trigonal SnV2CS2 (space group P-3m1, No. 164) was studied in DFT (r2SCAN) (remark: with most of the surface rearranged), where its flatness of the equilibrium shape equals 1.63, its elongation of the equilibrium shape equals 1 and its formation energy of a 5 nm particle equals -0.570 eV per atom. rhombohedral LaIr3 (space group R-3m, No. 166) was studied in revTPSS, where its volume equals 18 Å³ per atom. Within the free ion's multiplets, rhombohedral CaCeAlGeO6 (space group R3, No. 146) is found to have a free f ion's effective moment at 300 K of 2.6 μB. the (061) orthorhombic ScGe2 surface (space group Cmcm, No. 63) was studied in DFT (r2SCAN) (remark: perhaps lowered by a distortion), where its surface energy equals 1.2 J/m². Within DFT (r2SCAN), orthorhombic Na3O(OH) (space group Pnma, No. 62) is found to have a net magnetic moment of 0.0 μB per atom. Within DFT (r2SCAN), the (10-14) surface of ScTi2Mo2Tc2 (space group R-3m) is found to have a work function of 3.9 eV. Within hybrid DFT (HSE06), Ac3Sb2N (space group Pnma) is found to have a calculated least direct gap of 0.55 eV. In experiments on SrO (Fm-3m), the cohesive energy is 1002 kJ/mol (atomization energy of the solid, per formula unit). In experiments on SrO (rock salt, Fm-3m), the density is 5.009 g/cm³ (298 K, X-ray density). SrO (space group P-3m1) was studied in DFT (r2SCAN), where its density equals 5.02 g/cm³, its energy above competing phases equals 22 meV/atom and its cohesive energy equals 5.27 eV/atom. Within RPA, on RPBE's structures, the (101) orthorhombic NiIrSi2 surface (space group Pmn2_1, No. 31) (sites: 1) is found to have an adsorption energy of H in the RPA of -0.76 eV. Within r²SCAN+rVV10, SrCd2As2 (space group P63/mmc) is found to have a formation energy of -0.7 eV per atom. A neutral Zn vacancy in Mg10Zn10Ge2Si18AsN39 (space group P1) was studied in DFT (r2SCAN), where its change of the net moment by a vacancy equals 0.00 μB. When SiP (Cmc21) is measured, the volume is 20.64 Å³/atom (293 K, diffraction). Within r²SCAN+rVV10, orthorhombic SiP (space group Cmc21) is found to have a volume of 21 Å³ per atom.